First-principles data

Al2Ge3N4 (space group Pca21, No. 29) by r2SCAN meta-GGA → V/N 13 Å³/atom
LiCoBr2F (space group C2/m, No. 12) by r2SCAN+U → V/N 20 Å³/atom
Pd2CoSb (space group Fm-3m, No. 225) by DFT (PBEsol) → V/N 15 Å³/atom
Cr2RuS5 (space group P-1) by r2SCAN+rVV10 → V/N 16 Å³/atom
MgB4N4 (space group P-3m1, No. 164) by r2SCAN meta-GGA → V/N 7 Å³/atom
Sr2CuTaO6 (space group Fm-3m, No. 225) by r2SCAN+U → V/N 12 Å³/atom
AuGeSb (space group P213) by r2SCAN+D4 → V/N 22 Å³/atom
aluminum nitride (space group Pa-3, No. 205) by r2SCAN meta-GGA → V/N 10 Å³/atom [measured: AlN (P63mc): volume 10.43 Å³/atom (diffraction)]
Mg4V7Tc5O24 (space group R3, No. 146) by r2SCAN meta-GGA → V/N 10 Å³/atom
Co3AuO6 (space group P-1) by r2SCAN+U → V/N 11 Å³/atom
PdIn2Se4 (space group P4/mcc, No. 124) by r2SCAN+rVV10 → V/N 26 Å³/atom
Cu3In2Sb4 (space group P3, No. 143) by r2SCAN+rVV10 → V/N 26 Å³/atom
Ge2SbTe2 (space group R3m, No. 160) by vdW-DF3-opt2 → V/N 28 Å³/atom
Ca2Sc2O5 (space group C2/m, No. 12) by r2SCAN meta-GGA → V/N 13 Å³/atom
BaIrGe3 (space group I4mm) by r2SCAN meta-GGA → V/N 21 Å³/atom
Sn3O2(TeO3) (space group Cmc21, No. 36) by r2SCAN+rVV10 → V/N 19 Å³/atom
VRuRhIr (space group Pmmm, No. 47) by r2SCAN meta-GGA → V/N 14 Å³/atom
RbLiCoMnSe3 (space group C2/m, No. 12) by r2SCAN meta-GGA → V/N 27 Å³/atom
In2MoO3 (space group P3) by r2SCAN meta-GGA → V/N 18 Å³/atom
Ga5BiP4 (space group P3m1) by r2SCAN+rVV10 → V/N 21 Å³/atom
ZnSc2S4 thiospinel by r2SCAN+rVV10 → V/N 20 Å³/atom
Ag3Ga2P3 (space group P2) by r2SCAN+rVV10 → V/N 19 Å³/atom
SiO(SO3) (space group P3m1, No. 156) by r2SCAN+rVV10 → V/N 14 Å³/atom
TaRu3B (space group Pm-3m, No. 221) by r2SCAN meta-GGA → V/N 13 Å³/atom